Relaxed structures from a DFT study of Cr on Ce's site in CeO2 (Fm-3m)

They can include metastable forms and reference structures, such as a clean host or a free molecule. Learned potentials proposed many of the starting structures, and made any amorphous part.

A periodic cell (Ce38CrO78, charge +1, atomic moments summing to 0.9 μB), relaxed in r2SCAN:
117
Lattice="-8.1565 5.4377 8.1565 -8.1565 -8.1565 5.4377 8.1565 5.4377 8.1565" pbc="T T T"
O -0.984 -1.024 1
Ce -2.742 0.078 2.745
O 1.347 1.356 3.931
O -4.064 -4.056 4.046
O -1.364 -1.352 3.957
O -4.085 -1.321 4.088
O -4.092 1.392 4.1
O -1.371 1.37 4.182
Cr -8.157 -8.155 5.438
Ce -5.418 -5.416 5.36
Ce -2.712 -2.707 5.421
Ce -0.008 0.002 5.432
Ce 2.687 2.706 5.398
Ce -5.446 0.018 5.451
Ce -2.752 2.737 5.471
O -7.172 -7.123 6.432
O 1.354 1.361 6.735
O -6.794 -4.195 6.791
O -4.073 -4.067 6.76
O -6.794 -1.356 6.797
O -4.078 -1.358 6.797
O -1.364 -1.357 6.797
O -4.072 1.352 6.834
O -1.365 1.36 6.84
O -6.795 1.481 6.801
O -4.231 4.082 6.807
O -1.438 4.081 6.8
O 1.289 4.079 6.793
O 3.959 4.08 6.784
O -7.172 4.409 7.162
Ce -5.447 -2.733 8.143
Ce -8.234 -5.42 8.17
Ce -8.15 0.01 8.158
Ce -2.712 -0.009 8.172
Ce -5.419 2.7 8.232
Ce -0.005 2.722 8.15
O -9.532 -4.058 9.516
O -6.816 -4.086 9.515
O -4.094 -4.108 9.493
O -6.794 -1.4 9.513
O -4.086 -1.394 9.506
O -9.512 -1.296 9.515
O -6.785 1.261 9.525
O -4.063 1.339 9.548
O -1.339 1.36 9.525
O 1.377 1.361 9.495
O -9.501 1.507 9.511
O -3.96 4.067 9.517
O -1.289 4.075 9.516
O 1.437 4.081 9.514
O 4.233 4.093 9.515
O -1.365 -1.363 9.634
O -6.553 3.851 9.742
Ce -2.742 -2.793 10.848
Ce -8.152 -2.712 10.874
Ce -10.843 0.042 10.859
Ce -5.407 -0.031 10.891
Ce 0.077 0.014 10.858
Ce -8.079 2.708 10.892
Ce -2.687 2.68 10.891
Ce 2.751 2.753 10.861
Ce -5.414 5.363 10.892
Ce 0.006 5.432 10.874
O -9.445 -1.355 12.233
O -6.72 -1.361 12.237
O -3.924 -1.371 12.234
O -12.116 -1.346 12.233
O -1.346 1.215 12.238
O -9.497 1.362 12.225
O 1.37 1.461 12.225
O -4.078 4.049 12.231
O -1.355 4.018 12.235
O 1.364 4.121 12.237
O -4.085 6.763 12.221
O -1.375 6.779 12.231
O 1.339 6.808 12.236
O -4.072 1.347 12.27
O -6.781 1.36 12.254
O -6.804 4.085 12.317
O -0.985 -1.692 12.594
Ce -10.879 -2.718 13.593
Ce -5.435 -2.718 13.594
Ce -8.162 0 13.6
Ce -5.436 2.712 13.618
Ce 0.007 2.712 13.592
Ce -2.717 5.416 13.587
Ce -0.078 8.143 13.579
Ce -2.74 0.014 13.67
O -1.604 9.3 14.716
O -12.387 -1.361 14.941
O -9.52 1.362 14.909
O -1.353 1.439 14.949
O -4.078 6.802 14.921
O -9.594 -1.36 14.951
O -6.868 -1.358 14.956
O -4.198 -1.358 14.967
O -6.802 1.361 15.015
O -4.078 1.357 14.985
O -6.802 4.08 14.953
O -4.078 4.081 14.953
O -1.35 4.08 14.953
O -1.353 6.721 14.958
O -1.604 -1.141 15.19
Ce -2.739 8.145 16.236
Ce -10.909 -0.014 16.279
Ce -8.165 2.721 16.317
Ce -2.717 2.745 16.319
Ce -5.435 5.449 16.288
Ce -5.471 0.015 16.352
O -9.528 1.353 17.567
O -6.805 4.075 17.589
O -4.071 6.813 17.638
O -4.085 1.397 17.686
O -4.08 4.111 17.674
O -6.81 1.366 17.816
Ce -5.414 2.797 19.014
O -6.552 4.309 20.163

A periodic cell (Ce19CrO40, atomic moments summing to 1.9 μB), relaxed in r2SCAN:
60
Lattice="-2.7188 5.4377 8.1565 8.1565 5.4377 2.7188 -8.1565 5.4377 -2.7188" pbc="T T T"
O -4.173 4.028 -1.329
O -6.566 7.011 -1.146
Ce -2.725 2.699 -0.038
Ce 0.014 5.407 0.012
Ce -5.433 5.463 0
Cr 0.008 10.848 0.01
Ce -2.687 8.136 0.054
O 1.082 9.809 1.069
O -1.34 3.887 1.336
O -4.072 6.8 1.336
O -4.077 4.078 1.417
O 1.399 4.191 1.371
O -1.346 6.626 1.397
O -6.797 6.723 1.444
O 4.011 6.742 1.388
O 1.341 6.931 1.367
O -4.136 9.533 1.357
O -1.547 9.245 1.59
Ce 0.055 2.681 2.713
Ce -2.717 5.377 2.733
Ce 2.735 5.44 2.741
Ce -5.424 8.129 2.731
Ce -2.693 10.791 2.725
Ce -0.036 8.119 2.751
O 7.108 6.45 3.808
O -9.301 9.241 3.865
O -1.369 4.077 4.009
O -4.052 6.723 4.022
O 1.383 9.452 3.98
O -1.367 12.229 3.989
O 1.337 4.018 4.097
O 1.419 6.74 4.101
O 4.2 6.803 4.101
O -6.714 9.533 4.104
O -4.028 9.453 4.087
O -4.112 12.177 4.078
O -1.328 6.789 4.193
O -1.327 9.515 4.172
Ce 2.731 8.128 5.45
Ce 0.024 10.816 5.449
Ce -5.428 10.879 5.438
Ce -2.661 13.556 5.43
Ce -0.001 5.356 5.457
Ce -2.746 8.115 5.47
O -4.277 7.004 6.614
O 1.263 6.805 6.799
O -1.352 9.323 6.842
O 1.382 9.515 6.763
O -4.092 9.626 6.806
O -1.349 12.064 6.783
O -6.706 12.176 6.79
O 1.377 12.24 6.845
O -4.033 12.364 6.815
O 4.079 9.453 6.918
O -1.641 6.447 7.098
Ce -0.009 13.576 8.124
Ce 0.032 8.136 8.218
Ce 2.739 10.901 8.181
O 1.478 9.465 9.508
O 4.378 9.802 9.826

A periodic cell (Ce19CrO40, charge +1, atomic moments summing to 0.9 μB), relaxed in r2SCAN with forces of up to 0.42 eV/Å left:
60
Lattice="-2.7188 5.4377 8.1565 8.1565 5.4377 2.7188 -8.1565 5.4377 -2.7188" pbc="T T T"
O -6.527 7.054 -1.12
Ce -2.685 2.767 0
Ce -5.39 5.514 -0.004
Ce -2.658 8.204 -0.005
O -1.119 9.665 1.143
O 1.339 9.637 1.182
O -1.311 4.186 1.34
O 1.417 4.214 1.314
O -4.055 6.841 1.297
O -3.96 9.55 1.348
O -4.06 4.125 1.387
O -6.8 6.767 1.44
O 4.035 6.784 1.373
O -1.355 6.898 1.445
O 1.363 6.905 1.369
Ce -2.672 10.964 2.644
Ce 0.027 2.718 2.681
Ce -2.694 5.451 2.719
Ce 2.755 5.484 2.715
Ce -5.41 8.165 2.679
Ce 0.022 8.188 2.726
O -4.037 6.812 3.956
O -6.805 9.524 4.039
O -1.375 9.524 3.962
O 1.376 9.502 4.014
O -1.316 4.067 4.075
O 1.415 4.084 4.051
O 1.361 6.786 4.072
O 4.048 6.839 4.065
O -9.542 9.396 4.116
O -4.1 9.55 4.062
O -1.357 12.219 4.096
O -4.131 12.258 4.052
O 6.699 6.985 4.172
O -1.339 6.792 4.311
Ce 0.082 5.374 5.359
Ce -2.823 8.249 5.373
Ce 2.716 8.187 5.421
Ce -5.451 10.902 5.424
Ce 0.018 10.853 5.428
Ce -2.709 13.552 5.37
O -4.297 7.073 6.544
O 1.145 6.806 6.786
O -1.337 9.303 6.758
O -6.795 9.527 6.786
O 1.395 9.547 6.782
O 4.109 9.522 6.813
O -4.056 9.672 6.783
O -1.299 12.131 6.791
O -6.665 12.258 6.766
O -4.014 12.344 6.802
O 1.414 12.256 6.819
O -2.162 6.27 7.627
Cr -2.538 15.654 8.004
Ce 2.763 10.948 8.136
Ce -2.69 10.916 8.156
Ce 0.078 13.553 8.162
Ce 0.076 8.239 8.259
O 1.461 9.53 9.509
O 4.287 9.646 9.551

A periodic cell (Ce19CrO40, charge +1, atomic moments summing to 0.9 μB), relaxed in r2SCAN with forces of up to 0.25 eV/Å left:
60
Lattice="-2.7188 5.4377 8.1565 8.1565 5.4377 2.7188 -8.1565 5.4377 -2.7188" pbc="T T T"
O -4.232 4.034 -1.341
O -6.608 7.001 -1.186
Ce -2.76 2.732 -0.079
Ce -5.44 5.5 0.015
Ce -2.785 8.065 -0.025
Cr -0.432 10.391 0.465
O 1.024 9.805 1.069
O -1.347 3.878 1.326
O -4.093 6.797 1.318
O -4.081 4.092 1.402
O 1.389 4.205 1.359
O -6.799 6.749 1.427
O -1.382 6.682 1.36
O 4.005 6.743 1.355
O 1.332 6.938 1.359
O -4.073 9.511 1.362
O -1.44 9.361 1.454
Ce 0.092 2.731 2.705
Ce -2.705 5.374 2.724
Ce 2.748 5.43 2.72
Ce -5.419 8.142 2.734
Ce -0.005 8.027 2.812
Ce -2.786 10.837 2.797
O 7.026 6.393 3.792
O -9.334 9.317 3.903
O 1.371 9.46 3.946
O -1.34 4.059 4.013
O -4.055 6.732 3.998
O -1.357 12.215 3.967
O 1.388 4.033 4.073
O -1.339 6.751 4.069
O 1.399 6.759 4.093
O 4.179 6.801 4.093
O -6.725 9.517 4.096
O -4.05 9.489 4.09
O -1.345 9.47 4.101
O -4.059 12.198 4.074
Ce 2.738 8.145 5.444
Ce 0.001 10.82 5.413
Ce -5.434 10.879 5.432
Ce -2.619 13.575 5.411
Ce -0.01 5.414 5.486
Ce -2.703 8.099 5.486
O -4.292 7.021 6.594
O -1.285 6.827 6.748
O 1.365 9.521 6.717
O 1.405 6.801 6.806
O -1.388 9.491 6.815
O -4.135 9.64 6.823
O -1.347 12.14 6.754
O -6.739 12.171 6.788
O 1.375 12.229 6.813
O -4.055 12.388 6.786
O 4.087 9.468 6.929
Ce -0.022 8.126 8.124
Ce -2.722 10.869 8.149
Ce 2.719 10.925 8.142
Ce 0.015 13.556 8.063
O 1.461 9.468 9.493
O 4.313 9.804 9.871

A periodic cell (Ce19CrO40, charge +2), relaxed in HSE06 with forces of up to 0.12 eV/Å left:
60
Lattice="-2.7188 5.4377 8.1565 8.1565 5.4377 2.7188 -8.1565 5.4377 -2.7188" pbc="T T T"
O -7.185 6.369 -1.773
O -4.264 6.81 -1.326
Ce -2.805 8.075 -0.098
Cr 0.001 0 0.001
Ce -5.418 5.329 0.048
Ce 0.001 5.44 0
Ce -2.709 2.767 0.091
O -0.945 9.945 0.971
O -6.81 6.848 1.189
O 1.277 3.801 1.327
O -4.095 4.036 1.326
O 3.958 4.109 1.346
O -1.326 7.077 1.276
O -3.907 9.466 1.345
O -1.374 4.317 1.432
O 1.433 6.561 1.376
O -4.106 6.747 1.445
O 1.644 9.19 1.61
Ce 2.759 5.369 2.732
Ce 0.091 8.109 2.712
Ce -5.437 8.158 2.72
Ce -2.765 10.986 2.739
Ce -0.096 2.8 2.806
Ce -2.731 5.508 2.759
O -1.393 9.504 3.894
O -1.344 6.768 3.958
O 1.444 4.13 4.107
O 3.986 6.74 4.065
O 1.328 6.841 4.098
O -6.966 9.467 4.094
O -4.161 9.568 4.052
O -4.042 12.279 4.061
O -4.063 6.847 4.248
O 1.347 9.574 4.173
O -1.372 12.206 4.2
O -1.325 4.065 4.264
O 6.549 7.125 4.364
O -9.93 9.945 4.468
Ce 0.048 5.547 5.42
Ce -2.621 8.236 5.353
Ce 2.721 8.157 5.439
Ce -5.477 10.807 5.425
Ce 0.014 10.945 5.398
Ce -2.807 13.547 5.447
O -1.108 7.125 6.514
O 4.094 9.574 6.706
O -1.343 9.754 6.726
O 1.387 12.185 6.715
O 1.454 6.741 6.812
O -3.993 9.24 6.83
O -6.675 9.546 6.813
O 1.379 9.474 6.831
O -4.149 11.998 6.781
O -1.39 12.514 6.881
O -3.689 6.369 7.213
Ce -0.007 8.206 8.067
Ce 2.701 10.767 8.11
Ce 0.087 13.517 8.255
O 3.795 9.188 9.267
O 1.545 12.249 9.483

A periodic cell (Ce19CrO40, charge +1, net moment 1 μB), relaxed in HSE06:
60
Lattice="-2.7188 5.4377 8.1565 8.1565 5.4377 2.7188 -8.1565 5.4377 -2.7188" pbc="T T T"
Cr -8.15 5.442 -2.714
O -7.107 6.388 -1.724
O -4.224 6.834 -1.318
Ce -2.771 8.12 -0.071
Ce -5.434 5.356 0.02
Ce 0.005 5.444 0.003
Ce -2.703 2.747 0.069
O -1.014 9.934 1.022
O -6.792 6.856 1.209
O 1.301 3.839 1.343
O -4.092 4.038 1.315
O -1.335 7.048 1.299
O 3.977 4.128 1.369
O -1.363 4.301 1.414
O 1.414 6.587 1.373
O -4.094 6.756 1.439
O -3.922 9.47 1.365
O 1.634 9.198 1.617
Ce 2.747 5.386 2.737
Ce -2.73 5.502 2.743
Ce 0.07 8.136 2.715
Ce -5.433 8.163 2.723
Ce -2.729 10.97 2.722
Ce -0.071 2.773 2.784
O -1.393 9.49 3.928
O -1.359 6.76 3.973
O 1.437 4.132 4.102
O 3.991 6.741 4.064
O 1.319 6.852 4.1
O -6.943 9.47 4.08
O -4.147 9.569 4.062
O -4.027 12.29 4.064
O -1.316 4.052 4.235
O -4.074 6.857 4.236
O 1.346 9.585 4.178
O -1.351 12.197 4.192
O 6.554 7.126 4.358
O -9.851 9.932 4.426
Ce 0.02 5.532 5.442
Ce -2.639 8.211 5.379
Ce 2.723 8.165 5.442
Ce -5.456 10.824 5.428
Ce 0.02 10.939 5.421
Ce -2.779 13.574 5.45
O -1.108 7.126 6.525
O 4.101 9.585 6.705
O -1.347 9.739 6.75
O 1.385 12.194 6.726
O 1.456 6.741 6.819
O -4.01 9.276 6.82
O 1.383 9.476 6.849
O -6.686 9.565 6.795
O -4.123 12.024 6.792
O -1.374 12.485 6.865
O -3.756 6.387 7.172
Ce -0.007 8.184 8.095
Ce 2.724 10.794 8.145
Ce 0.061 13.558 8.236
O 3.813 9.198 9.266
O 1.515 12.271 9.482

A periodic cell (Ce19CrO40, net moment 2 μB), relaxed in HSE06 with forces of up to 0.12 eV/Å left:
60
Lattice="-2.7188 5.4377 8.1565 8.1565 5.4377 2.7188 -8.1565 5.4377 -2.7188" pbc="T T T"
O -6.962 6.551 -1.686
O -4.153 6.825 -1.306
Ce -5.429 5.343 0.013
Ce 0.015 5.411 0.024
Ce -2.693 2.692 0.083
Ce -2.687 8.159 0.055
O -6.778 6.813 1.224
O -4.082 4.017 1.328
O -1.314 6.799 1.344
O 1.346 3.901 1.394
O -1.359 4.14 1.401
O 4.028 4.124 1.398
O 1.426 6.63 1.36
O -4.06 6.739 1.45
O -1.429 9.448 1.44
O -4.109 9.458 1.374
O 1.556 9.266 1.564
Ce -2.71 5.448 2.744
Ce 2.717 5.386 2.75
Ce -5.448 8.125 2.726
Ce -0.017 8.173 2.694
Ce -2.689 10.847 2.693
Ce -0.079 2.691 2.751
O -1.376 6.769 4.045
O 1.358 4.09 4.107
O 4.011 6.735 4.072
O 1.33 6.807 4.097
O -6.876 9.456 4.082
O -4.113 9.526 4.079
O -1.365 9.491 4.115
O -4.06 12.256 4.095
O -1.341 4.028 4.165
O -4.092 6.824 4.197
O 1.355 9.55 4.181
O -1.343 12.181 4.167
O 6.624 6.955 4.271
O -9.68 9.882 4.268
Ce 0.057 5.441 5.397
Ce 2.722 8.129 5.447
Ce -2.712 8.204 5.395
Ce -5.441 10.844 5.456
Ce 0.008 10.897 5.451
Ce -2.786 13.555 5.46
O -1.24 6.945 6.702
O 4.102 9.545 6.735
O 1.408 6.746 6.819
O -4.04 9.35 6.812
O -6.721 9.549 6.799
O -1.32 9.636 6.824
O -4.088 12.065 6.81
O 1.366 12.175 6.751
O 1.405 9.464 6.874
O -1.366 12.426 6.852
O -3.73 6.558 6.994
Cr -2.277 5.852 7.741
Ce 0.061 8.197 8.199
Ce 2.752 10.791 8.173
Ce 0.042 13.562 8.244
O 3.899 9.263 9.352
O 1.513 12.266 9.497

A periodic cell (Ce19CrO40, charge -2), relaxed in HSE06:
60
Lattice="-2.7188 5.4377 8.1565 8.1565 5.4377 2.7188 -8.1565 5.4377 -2.7188" pbc="T T T"
Cr -7.715 5.881 -2.275
O -4.14 4.045 -1.363
O -6.667 6.968 -1.24
Ce -2.736 2.708 -0.085
Ce -0.009 5.427 -0.001
Ce -5.388 5.455 0.042
Ce -2.682 8.187 -0.022
O 1.178 9.882 1.17
O -1.38 3.929 1.333
O -4.074 6.83 1.326
O 1.322 6.987 1.337
O -4.166 9.559 1.34
O -4.082 4.101 1.352
O 1.352 4.214 1.383
O -1.349 6.648 1.409
O -6.805 6.771 1.408
O 4.005 6.757 1.367
O -1.552 9.285 1.53
Ce -2.737 5.408 2.706
Ce 2.719 5.476 2.718
Ce -5.433 8.146 2.713
Ce -0.069 8.146 2.746
Ce -2.718 10.799 2.72
Ce -0.021 2.77 2.765
O 7.133 6.566 3.903
O -9.349 9.28 3.881
O -1.39 4.14 4.012
O -4.064 6.75 4.001
O 1.361 9.481 4
O -1.399 12.278 3.998
O 1.305 4.047 4.108
O 1.409 6.758 4.066
O 4.226 6.822 4.091
O -4.042 9.47 4.064
O -6.725 9.552 4.087
O -1.35 9.556 4.142
O -4.146 12.207 4.092
O -1.336 6.836 4.215
Ce 2.725 8.142 5.418
Ce -5.448 10.898 5.432
Ce -0.001 10.863 5.423
Ce -0.005 5.372 5.457
Ce -2.782 8.145 5.451
Ce -2.755 13.611 5.455
O -4.258 6.963 6.614
O 1.258 6.834 6.766
O -1.362 9.373 6.818
O 1.374 9.545 6.763
O 4.084 9.488 6.765
O -4.103 9.596 6.783
O -1.359 12.089 6.78
O -6.737 12.227 6.771
O -4.044 12.256 6.833
O 1.362 12.273 6.811
O -1.54 6.566 7.126
Ce -0.005 13.578 8.085
Ce 0.057 8.217 8.155
Ce 2.755 10.865 8.175
O 4.011 9.465 9.435
O 1.345 9.511 9.507

A periodic cell (Ce19CrO40, charge -2, net moment 4 μB), relaxed in HSE06 with forces of up to 0.11 eV/Å left:
60
Lattice="-2.7188 5.4377 8.1565 8.1565 5.4377 2.7188 -8.1565 5.4377 -2.7188" pbc="T T T"
Cr -7.713 5.865 -2.305
O -4.151 4.026 -1.376
O -6.678 6.97 -1.269
Ce -2.755 2.722 -0.092
Ce -0.003 5.422 0.013
Ce -5.375 5.461 0.045
Ce -2.683 8.184 -0.016
O 1.223 9.904 1.154
O -1.355 3.865 1.344
O -4.033 4.182 1.3
O -4.066 6.848 1.335
O 1.328 7.015 1.327
O -4.199 9.534 1.301
O 1.358 4.224 1.401
O -1.326 6.574 1.439
O -6.771 6.759 1.384
O -1.484 9.173 1.501
Ce -2.736 5.409 2.719
Ce 2.731 5.472 2.709
Ce -5.421 8.156 2.709
Ce -2.695 10.836 2.706
Ce -0.006 2.772 2.784
Ce -0.07 8.122 2.756
O 7.161 6.551 3.888
O -9.355 9.273 3.886
O 1.352 9.51 3.921
O -1.364 4.16 4.012
O -4.073 6.746 4.005
O 1.336 6.684 4.028
O 4.196 6.856 3.968
O 1.296 4.022 4.122
O -4.088 9.412 4.122
O -6.744 9.581 4.077
O -1.322 12.343 4.058
O -1.37 6.844 4.23
O -1.313 9.527 4.201
O -4.15 12.189 4.201
Ce 2.718 8.15 5.405
Ce -5.442 10.901 5.429
Ce -0.001 10.87 5.414
Ce -0.018 5.379 5.455
Ce -2.793 8.152 5.451
Ce -2.767 13.617 5.473
O -4.274 6.994 6.611
O 1.185 6.821 6.809
O 4.125 9.525 6.802
O -4.109 9.618 6.809
O 1.315 9.603 6.791
O -1.347 12.066 6.793
O -6.739 12.209 6.78
O 1.354 12.308 6.777
O -1.392 9.355 6.855
O -4.03 12.275 6.886
O -1.564 6.576 7.105
Ce 0.055 8.222 8.148
Ce -0.007 13.576 8.073
Ce 2.758 10.869 8.169
O 4.007 9.488 9.439
O 1.346 9.492 9.49
O 1.276 12.178 9.465

A periodic cell (Ce19CrO40, charge -2, net moment 4 μB), relaxed in HSE06 with forces of up to 0.11 eV/Å left:
60
Lattice="-2.7188 5.4377 8.1565 8.1565 5.4377 2.7188 -8.1565 5.4377 -2.7188" pbc="T T T"
Cr -7.742 5.857 -2.287
O -4.158 4.041 -1.325
O -6.704 6.963 -1.267
Ce -2.74 2.714 -0.09
Ce -0.012 5.424 -0.003
Ce -2.681 8.192 -0.023
Ce -5.386 5.469 0.055
O 1.192 9.899 1.192
O -1.368 3.917 1.311
O -4.05 6.835 1.336
O -4.07 4.126 1.359
O 4.048 4.061 1.374
O 1.355 4.228 1.379
O -1.34 6.655 1.385
O 4.005 6.747 1.386
O -6.732 6.807 1.354
O 1.324 7.004 1.371
O -4.132 9.584 1.36
O -1.517 9.296 1.49
Ce -2.723 5.412 2.708
Ce 2.712 5.476 2.737
Ce -5.438 8.154 2.714
Ce -0.067 8.153 2.734
Ce -2.705 10.802 2.712
Ce -0.011 2.78 2.774
O 7.119 6.57 3.891
O -9.399 9.186 3.932
O 1.414 9.453 3.95
O -1.411 12.304 3.947
O -1.409 4.111 3.977
O -4.067 6.736 4.008
O 1.357 4.018 4.063
O 1.475 6.793 4.066
O 4.249 6.848 4.091
O -1.379 6.885 4.131
O -6.696 9.535 4.138
O -4.045 9.467 4.067
O -1.401 9.528 4.077
O -4.141 12.178 4.074
Ce -2.796 8.148 5.422
Ce 2.74 8.151 5.43
Ce -5.459 10.902 5.431
Ce 0.003 10.858 5.422
Ce -0.022 5.41 5.476
Ce -2.752 13.599 5.458
O -4.271 6.987 6.613
O 1.318 6.887 6.837
O -1.397 9.289 6.836
O 1.417 9.511 6.816
O 4.086 9.474 6.76
O -4.121 9.603 6.772
O -1.43 12.07 6.842
O -6.773 12.212 6.798
O -4.094 12.265 6.812
O 1.384 12.309 6.84
O -1.574 6.548 7.142
Ce -0.017 13.569 8.084
Ce 0.063 8.223 8.163
Ce 2.747 10.863 8.174
O 3.993 9.479 9.427

A periodic cell (Ce19CrO40, charge +2), relaxed in DD-RSH-CAM with forces of up to 0.16 eV/Å left:
60
Lattice="-2.7188 5.4377 8.1565 8.1565 5.4377 2.7188 -8.1565 5.4377 -2.7188" pbc="T T T"
O -7.189 6.358 -1.782
O -4.274 6.846 -1.309
Ce -2.814 8.078 -0.098
Cr 0.001 0.001 0.001
Ce -5.415 5.323 0.049
Ce 0.001 5.438 0.001
Ce -2.706 2.768 0.079
O -0.936 9.958 0.967
O -6.805 6.861 1.163
O 1.27 3.771 1.324
O -4.103 4.01 1.305
O -1.322 7.106 1.269
O 3.954 4.146 1.355
O -1.382 4.336 1.428
O 1.427 6.541 1.384
O -3.882 9.451 1.351
O -4.111 6.724 1.473
O 1.658 9.172 1.617
Ce 2.763 5.375 2.741
Ce 0.078 8.11 2.707
Ce -5.438 8.157 2.72
Ce -2.767 10.99 2.739
Ce -0.097 2.799 2.816
Ce -2.739 5.502 2.763
O -1.407 9.469 3.881
O -1.354 6.733 3.953
O -4.19 9.591 4.046
O 1.472 4.154 4.112
O 3.971 6.725 4.064
O 1.306 6.868 4.104
O -6.994 9.454 4.088
O -4.022 12.304 4.053
O 1.345 9.588 4.187
O -1.364 12.17 4.205
O -1.309 4.031 4.277
O -4.068 6.863 4.275
O 6.542 7.143 4.377
O -9.939 9.957 4.472
Ce -2.619 8.238 5.341
Ce 0.052 5.554 5.416
Ce 2.72 8.157 5.438
Ce -5.481 10.811 5.419
Ce 0.022 10.94 5.394
Ce -2.796 13.548 5.452
O -1.101 7.143 6.5
O 4.094 9.589 6.69
O -1.334 9.773 6.732
O 1.392 12.16 6.686
O 1.469 6.726 6.813
O -3.985 9.208 6.834
O -6.67 9.581 6.803
O -4.144 11.979 6.774
O 1.386 9.447 6.852
O -1.395 12.543 6.889
O -3.684 6.358 7.221
Ce -0.011 8.204 8.081
Ce 2.699 10.762 8.107
Ce 0.097 13.515 8.256
O 3.781 9.173 9.259
O 1.559 12.284 9.468

A periodic cell (Ce19CrO40, charge +1, net moment 1 μB), relaxed in DD-RSH-CAM:
60
Lattice="-2.7188 5.4377 8.1565 8.1565 5.4377 2.7188 -8.1565 5.4377 -2.7188" pbc="T T T"
O -7.116 6.373 -1.724
O -4.241 6.881 -1.299
Ce -2.774 8.121 -0.076
Cr 0.006 0.005 0.005
Ce -5.438 5.354 0.021
Ce 0.005 5.444 0.004
Ce -2.705 2.754 0.063
O -1 9.952 1.026
O -6.788 6.886 1.184
O 1.293 3.798 1.336
O -4.108 4.006 1.293
O -1.328 7.089 1.291
O 3.974 4.176 1.376
O -1.373 4.337 1.41
O 1.409 6.551 1.383
O -3.896 9.44 1.369
O -4.099 6.725 1.467
O 1.652 9.171 1.635
Ce 2.747 5.388 2.743
Ce -2.735 5.5 2.744
Ce 0.064 8.13 2.715
Ce -5.433 8.162 2.723
Ce -2.731 10.972 2.717
Ce -0.076 2.771 2.787
O -1.411 9.444 3.912
O -1.366 6.711 3.972
O -4.004 12.32 4.047
O 1.466 4.163 4.107
O 3.972 6.712 4.062
O 1.295 6.882 4.117
O -6.969 9.44 4.076
O -4.176 9.6 4.057
O 1.345 9.613 4.196
O -1.343 12.149 4.192
O -1.298 4.006 4.252
O -4.078 6.886 4.262
O 6.533 7.154 4.372
O -9.865 9.949 4.421
Ce 0.023 5.534 5.447
Ce -2.633 8.208 5.378
Ce 2.724 8.164 5.442
Ce -5.456 10.825 5.421
Ce 0.026 10.938 5.42
Ce -2.774 13.568 5.45
O -1.086 7.153 6.511
O 4.102 9.614 6.688
O 1.389 12.162 6.698
O 1.476 6.712 6.821
O -4.002 9.236 6.827
O -6.684 9.613 6.789
O -1.336 9.774 6.755
O -4.118 11.989 6.782
O 1.399 9.444 6.871
O -1.381 12.527 6.872
O -3.748 6.372 7.171
Ce -0.005 8.191 8.102
Ce 2.728 10.791 8.143
Ce 0.065 13.559 8.241
O 3.795 9.171 9.248
O 1.533 12.319 9.463

A periodic cell (Ce19CrO40, net moment 2 μB), relaxed in DD-RSH-CAM:
60
Lattice="-2.7188 5.4377 8.1565 8.1565 5.4377 2.7188 -8.1565 5.4377 -2.7188" pbc="T T T"
O -6.957 6.522 -1.68
O -4.167 6.873 -1.29
Ce -5.43 5.345 0.013
Ce 0.015 5.42 0.025
Ce -2.7 2.703 0.077
Ce -2.685 8.168 0.06
O -6.763 6.86 1.208
O -4.098 3.974 1.303
O -1.304 6.857 1.336
O 1.337 3.856 1.393
O -1.366 4.194 1.401
O 4.016 4.173 1.403
O 1.429 6.585 1.362
O -4.096 9.412 1.379
O -1.43 9.49 1.44
O -4.055 6.699 1.468
O 1.579 9.225 1.591
Ce -2.708 5.449 2.742
Ce -5.448 8.12 2.728
Ce -0.023 8.176 2.696
Ce -2.685 10.842 2.685
Ce -0.082 2.691 2.754
Ce 2.715 5.388 2.76
O -1.384 6.707 4.042
O 1.376 4.141 4.108
O 4 6.69 4.072
O 1.314 6.851 4.112
O -6.89 9.405 4.068
O -1.374 9.426 4.106
O -4.124 9.566 4.087
O -4.048 12.306 4.087
O -1.323 3.966 4.177
O -4.106 6.87 4.212
O 1.353 9.595 4.199
O -1.334 12.114 4.165
O 6.602 7.006 4.287
O -9.673 9.909 4.259
Ce 0.061 5.441 5.4
Ce 2.72 8.125 5.446
Ce -2.722 8.199 5.396
Ce -5.442 10.847 5.449
Ce 0.007 10.885 5.45
Ce -2.785 13.546 5.452
O -1.239 6.982 6.705
O 4.107 9.59 6.716
O 1.365 12.126 6.733
O 1.418 6.695 6.82
O -4.035 9.305 6.824
O -6.719 9.603 6.782
O -1.312 9.685 6.827
O -4.086 12.019 6.801
O 1.424 9.415 6.897
O -1.376 12.477 6.857
O -3.73 6.53 6.99
Cr -2.262 5.867 7.729
Ce 0.065 8.198 8.217
Ce 2.753 10.787 8.167
Ce 0.046 13.559 8.243
O 3.872 9.223 9.328
O 1.526 12.316 9.477
